Computed values

- Ga2BP3 (P3m1): DFT (PBEsol) (remark: doubtful) ⟨ε_∞⟩ 10.75, zero-frequency electronic refractive index (directional average) 3.278
- Ta3TiC2 (P3m1): PET-OMat-S (machine-learned potential) formation energy from the elements -0.64 eV/atom
- Sc2BSi2 (I4/mmm): r2SCAN meta-GGA ρ 2.803 g/cm3, avg. NN distance r_NN 2.205 Å, unit-cell edge length a 3.823 Å, cell parameter along the c axis 12.72 Å, d_avg (Si site to first-shell neighbours) 1.896 Å
- InGaAlP3 (P3m1): DFT (PBEsol) average volume per atom 21.9 Å^3/atom
- gallium monoarsenide (GaAs), under biaxial strain of -1% in the (001) plane: r2SCAN+D3(BJ) strain-induced change in total energy 1.809 meV atom⁻¹, mean in-plane stress σ_∥ (positive = tensile) -1.322 GPa
- BaZn (Pm-3m): DFT (PBEsol) formation energy from the elements -0.13 eV/atom
- TiAl2 (I4/mmm): DFT (PBE) average volume per atom 16.3 Å^3/atom; vs lab value: TiAl2 (Cmmm): volume 16.09 Å³/atom (diffraction)
- bcc vanadium metal, under biaxial strain of +0.5% in the (001) plane: r2SCAN meta-GGA in-plane ρλ product 3.578 10⁻¹⁶ Ω m², ρλ along the c-axis 3.524 10⁻¹⁶ Ω m², strain-induced change in total energy 0.476 meV atom⁻¹, mean in-plane stress σ_∥ (positive = tensile) 1.240 GPa
- hexagonal diamond elemental silicon, under biaxial strain of +2% in the (0001) plane: PET-OMAD-S (machine-learned potential) strain-induced change in total energy 9.331 meV atom⁻¹, mean in-plane stress σ_∥ (positive = tensile) 3.663 GPa
- YNiSb (F-43m): DFT (PBEsol) (remark: doubtful) ⟨ε_∞⟩ 18.26, directionally averaged lattice thermal conductivity κ_L at room temperature 9.596 W/mK, average κ_L at room temperature (isotopically pure) 9.860 W/mK, zero-frequency electronic refractive index (directional average) 4.273; vs lab value: thermal conductivity 2.3 W/(m K) (300 K, lattice part)
- zinc-blende aluminum monophosphide, under biaxial strain of -2% in the (001) plane: GW (G0W0 from PBE) calculated energy band gap 2.17 eV; vs lab value: unstrained AlP (F-43m): band gap 2.45 eV (300 K)
- calcium chromate(VI) (CaCrO4) (I41/amd): DFT (PBEsol) unit-cell edge length a 7.223 Å, cell parameter along the c axis 6.214 Å, ρ 3.198 g/cm3, avg. NN distance r_NN 1.766 Å; vs lab value: a = 7.265 Å (tetragonal), density 3.142 g/cm³ (chromatite, from unit cell)
- Y2HfB6 (R-3m): DFT (PBEsol) formation energy from the elements -0.75 eV/atom
- B2AsSb (P-4m2): PBE+D4 calculated energy band gap 0.80 eV
- calcite-type magnesium carbonate, under biaxial strain of -0.5% in the (0001) plane: PET-MAD-S 1.6+D3(BJ) (machine-learned potential) strain-induced change in total energy 0.446 meV atom⁻¹, mean in-plane stress σ_∥ (positive = tensile) -1.551 GPa
- tetragonal lead titanium oxide, under biaxial strain of -2.4% in the (001) plane: DFT (PBEsol) strain-induced change in total energy 4.492 meV atom⁻¹, mean in-plane stress σ_∥ (positive = tensile) -2.546 GPa
- InGa3Sb4 (P-43m): PET-OMAD-S (machine-learned potential) polycrystalline shear modulus in the Voigt-Reuss-Hill approximation 24.85 GPa, VRH Young's modulus 63.50 GPa, maximum phonon frequency at Γ (simulation cell) 206.5 1/cm, mixing enthalpy with respect to F-43m GaSb and F-43m InSb 11.84 meV atom⁻¹, Poisson's ratio from the Hill-averaged bulk and shear moduli 0.278, Vickers hardness H_V from an empirical formula 3.752 GPa
- Ga2AlP3 (I-4m2), in the In2AlP3 lattice: DFT (PBEsol) CBM effective mass 0.07 m_e
- antifluorite dilithium selenide, external pressure of 4 GPa: GW (G0W0 from PBEsol) calculated energy band gap 4.26 eV
- rock-salt BaTe (Fm-3m): PBE+D3(BJ) calculated energy band gap 1.53 eV
- B20 iron monosilicide, external pressure of 4 GPa: GW (G0W0 from PBE) (remark: doubtful) calculated energy band gap 0.17 eV; vs lab value: FeSi (B20 (ε), P213) at ambient pressure: band gap 0.05 eV
- beta-lithium aluminide (Fd-3m), external pressure of 10 GPa: RPBE average volume per atom 14.1 Å^3/atom
- MoTiN2 (P-6m2): MACE-MPA-0 (machine-learned potential) average volume per atom 9.8 Å^3/atom
- zinc-blende cadmium(II) selenide (F-43m), under biaxial strain of +2.4% in the (111) plane: PET-MAD-S 1.6+D3(BJ) (machine-learned potential) strain-induced change in total energy 8.351 meV atom⁻¹, mean in-plane stress σ_∥ (positive = tensile) 1.965 GPa